Computed values

crystal & symmetry & system & functional & remark & result & observed \\
\hline
ordered Hf$_{0.5}$Zr$_{0.5}$Ta$_{0.5}$Nb$_{0.5}$O$_4$ & Cmm2 & +3% uniaxial strain along [100], other dimensions held & revPBE & doubtful & electronic density of states near the Fermi level (within about 0.4 eV) 0.508 states/eV per atom & - \\
In$_3$Cu$_5$O$_4$ & Cm & - & SevenNet-0 (machine-learned potential) & - & lowest optical phonon frequency at Γ (imaginary shown as negative) -26.19 cm^-1 & - \\
GaGe$_2$SbSe$_5$ & P3m1 & - & LDA & - & heat of formation -0.28 eV per atom & - \\
HfTiNbN$_3$ & P3m1 & - & WC & - & electronic density of states near the Fermi level (within about 0.2 eV) 0.374 states/eV per atom & - \\
γ-silicon nitride & - & - & mBJ & - & calculated electronic band gap 4.63 eV & band gap = 4.8 eV (cubic spinel, powder, soft X-ray absorption and emission spectroscopy) \\
TiV2NbSi8 & Pmm2 & +2% biaxial strain in the (001) plane & PET-OMat-S (machine-learned potential) & - & strain energy 10.52 meV atom⁻¹; mean in-plane stress σ$_∥$ (positive = tensile) 5.894 GPa & - \\
TiPtSi$_2$ & P2$_1$/m & +0.75% biaxial strain in the (001) plane & WC & - & atomic volume 15.6 A^3/atom & - \\
BaSc2SnO6 & R32 & at 4 GPa & PET-OMat-S (machine-learned potential) & - & atomic volume 13.5 A^3/atom & - \\
ordered Cd$_{0.5}$Hg$_{0.5}$Cl$_{0.75}$I$_{1.25}$ & Pmm2 & +3% biaxial strain in the (001) plane & PBE+D3(BJ) & - & harmonic average of the effective mass of holes over crystal directions 0.880 mₑ; strain energy 2.811 meV atom⁻¹; mean in-plane stress σ$_∥$ (positive = tensile) 0.414 GPa & - \\
L12 AuCu3 & Pm-3m & +0.8% biaxial strain in the (001) plane & BLYP & - & atomic volume 14.4 A^3/atom & unstrained AuCu3 (Pm-3m): volume = 13.08 Å³/atom (diffraction) \\
MnFePd$_6$ & P4/mmm & - & PBEsol & - & atomic volume 14.1 A^3/atom & - \\
Ba$_2$NbSnO$_6$ & P4/mmm & at 12 GPa & PBEsol & - & atomic volume 13.1 A^3/atom & - \\
Rb$_2$AgInBr$_6$ & Fm$\bar{3}$m & +2.4% biaxial strain in the (001) plane & PET-OMat-S (machine-learned potential) & - & strain energy 3.421 meV atom⁻¹; mean in-plane stress σ$_∥$ (positive = tensile) 0.576 GPa & - \\
HfW$_3$C$_2$N$_2$ & Pmm2 & - & PBEsol & - & heat of formation -0.38 eV per atom & - \\
Na6AsPS4Se4 & P1 & +1% biaxial strain in the (001) plane & PBEsol & - & largest S–ligand distance in the first coordination shell 2.200 Å; out-of-plane strain normal to (001) -0.798 % & - \\
cubic SrHfO3 & Pm-3m & - & GW (G0W0 from LDA) & - & calculated electronic band gap 5.77 eV & band gap = 6.1 eV (cubic perovskite) \\
BeCd$_4$Zn$_3$Se$_8$ & Pm & - & MACE-MPA-0+D3(BJ) (machine-learned potential) & - & shear modulus (VRH average) 18.54 GPa; VRH Young's modulus 50.01 GPa & - \\
Co$_4$FePt$_3$ & I4/mmm & - & EAM (force field) & - & shear modulus (VRH average) 53.43 GPa; VRH Young's modulus 147.5 GPa; second-order elastic constant C$_{11}$ 302.0 GPa; second-order elastic constant C$_{12}$ 136.3 GPa; second-order elastic constant C$_{13}$ 191.9 GPa; second-order elastic constant C$_{33}$ 216.6 GPa & - \\
EuCd2Ag3 & Cmmm & - & PBEsol & - & density 9.011 g/cc; average nearest-neighbor distance ⟨d$_{NN}$⟩ 2.888 Å; unit cell dimension a 5.718 Å; lattice parameter b 9.681 Å; c 4.663 Å; average Cd-site bond length (8 nearest neighbors) 2.848 Å & - \\
θ-tantalum mononitride & P$\bar{6}$m2 & +2.4% biaxial strain in the (0001) plane & PBE & - & calculated electronic band gap 0.00 eV & unstrained TaN (ε, hexagonal B35): band gap = 0 eV (a metal, no gap) \\
AsNbO$_4$ & Pnna & - & SevenNet-0 (machine-learned potential) & - & heat of formation -1.97 eV per atom & - \\
CaBiS$_2$F & P4/nmm & on the lattice of SrBiS2F & PBE+D3(BJ) & - & average nearest-neighbor distance ⟨d$_{NN}$⟩ 2.543 Å; average Ca-site bond length (4 nearest neighbors) 2.403 Å & - \\
ordered Mg$_{0.5}$Hg$_{0.25}$Zn$_{0.25}$O & P4mm & P4mm order with 29% unlike pairs & PBE & - & atomic volume 11.8 A^3/atom & - \\
alpha-tellurium dioxide & - & - & PBEsol & - & shear modulus (VRH average) 30.68 GPa; VRH Young's modulus 75.06 GPa; second-order elastic constant C$_{11}$ 60.13 GPa; second-order elastic constant C$_{12}$ 42.56 GPa; second-order elastic constant C$_{13}$ 21.16 GPa; second-order elastic constant C$_{33}$ 123.2 GPa & shear modulus = 19 GPa (paratellurite, 298 K, isotropic average), Young's modulus = 45 GPa, C11 = 55.7 GPa (single crystal), C12 = 51.6 GPa (paratellurite, single crystal, 293 K), C13 = 21.8 GPa (single crystal), C33 = 105.8 GPa (single crystal) \\
Al & Fm-3m & - & PBEsol & - & electronic density of states near the Fermi level (within about 0.2 eV) 0.384 states/eV per atom; average band velocity magnitude at E$_F$ 14.93 10⁵ m/s; shear modulus (VRH average) 34.90 GPa; VRH Young's modulus 91.82 GPa; second-order elastic constant C$_{11}$ 122.0 GPa; second-order elastic constant C$_{12}$ 63.47 GPa & shear modulus = 27 GPa (99.5% pure), Young's modulus = 70 GPa (thin rod), C11 = 108 GPa (fcc), C12 = 62 GPa (fcc) \\
Mg$_2$Hg$_4$S$_3$Se$_3$ & P3m1 & - & PET-MAD-S 1.6 (machine-learned potential) & - & lowest optical phonon frequency at Γ (imaginary shown as negative) 18.29 cm^-1 & - \\
Ti2W3 & Fmmm & -2.25% biaxial strain in the (010) plane & PBE+D3(BJ) & - & atomic volume 15.3 A^3/atom & - \\
BiCl$_3$ (bismuth trichloride) & P$\bar{3}$1m & - & PBE+D3(BJ) & - & static dielectric constant ε$_0$ 11.2 & - \\
Sc5InN6 & P-3m1 & - & r²SCAN & - & lowest optical phonon frequency at Γ (imaginary shown as negative) 92.70 cm^-1 & - \\
Na$_2$Fe$_3$TaO$_8$ & C2/m & - & PBE+U & - & maximum site-projected spin moment 4.290 μ_B & - \\
ordered Sc$_{0.5}$Ga$_{0.5}$N & R$\bar{3}$m & - & r²SCAN & - & electron effective mass 0.53 mₑ & - \\
Tm$_2$Ho$_3$Fe$_2$Cd$_4$ & Pbam & - & PBE & - & unit cell dimension a 7.760 Å; lattice parameter b 17.93 Å; c 3.630 Å & - \\